Simulation summary

1. vacancy-ordered double perovskite Rb2ZrCl6 in Fm-3m: DFT (PBE) lattice constant a 10.47 Å, density 2.751 g/cm³, mean distance to the nearest neighbour 2.753 Å; vs observed: a = 10.2 Å (K2PtCl6 type (J1_1)), density 2.94 g/cm³ (298 K)
2. In$_{2}$Al$_{3}$BN$_{6}$ in P3m1, #156: DFT (PBE) lattice constant a 3.189 Å, lattice constant c 15.80 Å, density 4.836 g/cm³, mean distance to the nearest neighbour 1.852 Å
3. Au$_{2}$CuSn$_{3}$ in C2/m, #12, ε_[010] = +2%, uniaxial: DFT (PBEsol) longest distance from Cu to its first shell of neighbours 2.752 Å, mean transverse strain -0.793 %
4. SnNbGe$_{2}$ in P$\bar{4}$m2, #115: MACE-MPA-0 (machine-learned potential) shear modulus (Hill average) 4.17 GPa, Young's modulus (Hill average) 12.20 GPa, elastic constant C11 65.64 GPa, elastic constant C12 57.41 GPa, elastic constant C13 54.82 GPa, elastic constant C33 58.53 GPa
5. PtCu$_{5}$ in P$\bar{3}$m1, #164: DFT (PBEsol) formation energy -0.03 eV per atom
6. CuAu-ordered GaAlAs2 in P-4m2, +2% biaxial strain in the (001) plane, other dimensions held: DFT-LDA (remark: without LO-TO splitting) highest zone-center phonon 359 cm⁻¹
7. MgZnSnSe4 in C2/m: DFT (PBE) volume 25.2 Å³ per atom
8. GdCu$_{3}$Ga$_{7}$ in R$\bar{3}$c, #167: PBE+U largest spin moment on one atom 6.920 μB
9. AgGaSeTe in Cm: DFT (PBEsol) volume 22.1 Å³ per atom
10. Al$_{2}$NP in P3m1, #156, (0001) in-plane biaxial strain of +2%: PBEsol+D3(BJ) energy relative to the unstrained cell 7.457 meV/atom, mean in-plane stress, positive in tension 4.074 GPa
11. Fe$_{4}$N in Pm$\bar{3}$m, #221, constrained to the V$_{4}$N lattice: BLYP magnetic moment 2.10 μB per atom; vs observed: unstrained Fe4N (γ′, antiperovskite, Pm-3m): saturation moment per atom 1.77 μB (0 K)
12. α-CsCl, (001) in-plane biaxial strain of +1.5%: DFT-LDA (remark: without LO-TO splitting) highest zone-center phonon 106 cm⁻¹; vs observed: CsCl (Pm-3m): highest zone-centre phonon 101 cm⁻¹ (film, far-infrared transmission)
13. PbO, 2D sheet: DFT (r2SCAN) (remark: doubtful: two programs disagree under PBEsol) ionization energy 5.06 eV
14. FeB-type TiSi, pressure: 10 GPa: DFT (PBEsol) density of states within about 0.2 eV of the Fermi level 0.286 states/eV per atom
15. alpha-LiAlO$_{2}$ in R$\bar{3}$m, #166, uniaxially strained by +2.4% along [1$\bar{1}$00], zero transverse strain: rigid-ion Morse (force field) lowest optical phonon at the zone centre (negative if imaginary) 268.4 cm⁻¹
16. CoPtCu6 in P-6m2: DFT (PBE) magnetic moment 0.18 μB per atom
17. Hf2Ta2Mo5Cr3 in P63/mmc: DFT (PBE) magnetic moment 0.00 μB per atom
18. LiAsF$_{6}$ in R$\bar{3}$, #148, constrained to the LiPtF$_{6}$ lattice: DFT (PBEsol) mean distance to the nearest neighbour 1.797 Å, mean distance from the As site to its 6 nearest neighbours 1.760 Å
19. Fe$_{2}$PtNi in Cmmm, #65, (010) in-plane biaxial strain of +3%: DFT-LDA (remark: doubtful) energy relative to the unstrained cell 22.09 meV/atom
20. Cs$_{2}$AuCuO$_{2}$ in C2/m, #12: DFT (PBEsol) volume 27.4 Å³ per atom
21. Mg$_{2}$SnGeO$_{6}$ in R3, #146: DFT (PBE) volume 10.9 Å³ per atom
22. GaAlSb2 in P3m1: DFT-LDA elastic Debye temperature 276.8 K
23. ZnLa2P2Te in P-6m2, +0.75% biaxial strain in the (0001) plane: PBE0@PBE calculated band gap 2.64 eV
24. zeta-Fe2N-type W$_{2}$C: DFT (PBEsol) volume 12.3 Å³ per atom
25. CdGa2SiO6 in P-6m2: r2SCAN+D3(BJ) density of states within about 0.2 eV of the Fermi level 0.055 states/eV per atom
26. spinel CoCr$_{2}$O$_{4}$: hybrid DFT (HSE06) largest spin moment on one atom 2.463 μB
27. ordered Si$_{0.5}$Ge$_{0.25}$Sn$_{0.25}$ in P3m1, #156, pressure: 4 GPa: MACE-MPA-0 (machine-learned potential) (remark: without LO-TO splitting) highest zone-center phonon 430 cm⁻¹
28. Mg$_{2}$Sn$_{2}$As$_{3}$ in R3m, #160, (10$\bar{1}$0) in-plane biaxial strain of -2%: PET-OMAD-S (machine-learned potential) volume 22.4 Å³ per atom
29. Cd2BeSeTe2 in P3m1: PET-OMat-S+D3(BJ) (machine-learned potential) (remark: without LO-TO splitting) highest zone-center phonon 518 cm⁻¹
30. Mg$_{14}$CuMnO$_{16}$ in P4/mmm, #123: DFT (PBE) largest spin moment on one atom 4.447 μB
31. AlN in Fm-3m, -3% biaxial strain in the (001) plane: DFT (PBEsol) (remark: without LO-TO splitting) highest zone-center phonon 603 cm⁻¹; vs observed: AlN (F-43m): highest zone-centre phonon 646 cm⁻¹ (film, infrared spectroscopic ellipsometry)
32. PtNi$_{3}$Si$_{4}$ in Pm, #6: DFT (PBEsol) density of states within about 0.2 eV of the Fermi level 0.267 states/eV per atom